Simulation summary

Task: estimate the PBEsol result for Pb4MgTeSe4 [I4/m].
Answer: volume 27.9 Å³ per atom

Task: estimate the rev-vdW-DF2 result for trigonal TaNb$_2$HfC$_4$ [P3m1, #156].
Answer: density of states within about 0.2 eV of the Fermi level 0.471 states/eV per atom

Task: estimate the PET-OMat-S (machine-learned potential) result for tetragonal ordered MgMnSi$_{0.75}$Ge$_{0.25}$ [I4mm, #107] (remark: not the ground state; without LO-TO splitting).
Answer: top optical phonon 358 cm⁻¹

Q: What does r2SCAN give for GaAl2P3 [P3m1] (-1.2% biaxial strain in the (0001) plane)?
A: The volume is 20.0 Å³ per atom.

Q: What does r2SCAN give for PbHg3S4 [I-42m]?
A: The mean electronic relative permittivity is 7.725 and the long-wavelength refractive index (mean over directions) is 2.779.

Q: What does HSE06 give for MgCN2 [P63/mmc] (-3.6% uniaxial strain along [1-100], other dimensions held)?
A: The mean distance to the nearest neighbour is 1.451 Å, the shortest distance from N to its first shell of neighbours is 1.219 Å and the longest distance from N to its first shell of neighbours is 1.219 Å.

Task: estimate the r2SCAN result for TiMo5Ir2 [P-4m2].
Answer: density of states within about 0.2 eV of the Fermi level 0.930 states/eV per atom

Q: What does r2SCAN give for La3YC8 [Immm]?
A: The density of states within about 0.4 eV of the Fermi level is 0.317 states/eV per atom, the highest zone-centre vibration of the computed cell is 1695 cm⁻¹ and the energy of mixing from YC2 and LaC2 in the I4/mmm structure is 25.65 meV/atom.

Q: What does PBEsol+DMFT give for gamma′-Co$_4$N (+3% (111) biaxial strain, out-of-plane dimension fixed)?
A: The largest lasting moment of a d shell in the paramagnet is 1.798 μB and the largest instantaneous moment of a d shell is 1.949 μB.

Task: estimate the PBEsol result for rhombohedral NiAuCd$_2$ [R3m, #160].
Answer: energy of formation 0.09 eV per atom

Task: estimate the LDA result for monoclinic Zn$_2$ScPd$_2$ [C2/m, #12].
Answer: density of states within about 0.2 eV of the Fermi level 0.412 states/eV per atom

Task: estimate the PBEsol+D3 result for BSi2P [I-42d] (at 4 GPa).
Answer: theoretical smallest direct gap 0.214 eV

As measured, LaScO3 (Pnma) has a volume of 13.31 Å³/atom (diffraction).
Task: estimate the PBEsol result for orthorhombic perovskite LaScO$_3$.
Answer: volume 13.1 Å³ per atom

Task: estimate the PBEsol result for InAl2P3 [P3m1] (at 2 GPa).
Answer: lowest optical phonon at the zone centre (negative if imaginary) 58.89 cm⁻¹, mean lattice thermal conductivity at 300 K 28.95 W/(m K), lattice thermal conductivity across the c axis at 300 K 34.37 W/(m K), lattice thermal conductivity along the c axis at 300 K 18.11 W/(m K) and mean lattice thermal conductivity at 300 K with a single isotope of each element 29.01 W/(m K)

Task: estimate the PBEsol result for hexagonal Cd$_2$MnTe$_3$ [P6$_3$mc, #186] (remark: not the ground state).
Answer: net moment 0.83 μB per atom

Measurements on unstrained TiAu2 (I4/mmm) find a volume of 16.74 Å³/atom (diffraction).
Q: What does HSE06 give for tetragonal TiAu$_2$ [I4/mmm, #139] (biaxial ε$_∥$ = -1.2%, (100) plane)?
A: The volume is 16.9 Å³ per atom.

Q: What does HSE06 give for IrAgCuAl [F-43m]?
A: The theoretical band gap is 0.00 eV.

Experiment gives SrCO3 (strontianite, Pnma) a density of 3.7 g/cm³.
Q: What does HSE06 give for rhombohedral SrCO$_3$ [R32, #155]?
A: The lattice constant a is 5.165 Å, the lattice constant c is 9.493 Å, the density is 3.353 g/cm³ and the mean distance to the nearest neighbour is 1.535 Å.

Experiment gives CsPbCO3F (P-6m2) a highest zone-centre phonon of 1407 cm⁻¹ (vibrational spectroscopy).
Q: What does r2SCAN give for hexagonal CsPbCO$_3$F [P$\bar{6}$m2, #187] (remark: without LO-TO splitting)?
A: The top optical phonon is 1425 cm⁻¹.

Q: What does HSE06 give for rhombohedral KRhS$_2$ [R$\bar{3}$m, #166] (constrained to the AgRhS$_2$ lattice)?
A: The mean distance to the nearest neighbour is 2.347 Å and the mean distance from the K site to its 2 nearest neighbours is 2.533 Å.

Task: estimate the r2SCAN result for trigonal AlPbO$_3$ [P$\bar{3}$1m, #162] (constrained to the AlGeO$_3$ lattice).
Answer: theoretical smallest direct gap 1.542 eV

Q: What does PBEsol+D3 give for Zn2Cd3In2S8 [F222]?
A: The mean electron mass is 0.15 electron masses.

Q: What does rVV10 give for orthorhombic SnHgSeTe [Pmc2$_1$, #26]?
A: The volume is 29.6 Å³ per atom.

Q: What does AM05 give for GaWCN [P3m1]?
A: The theoretical band gap is 0.00 eV.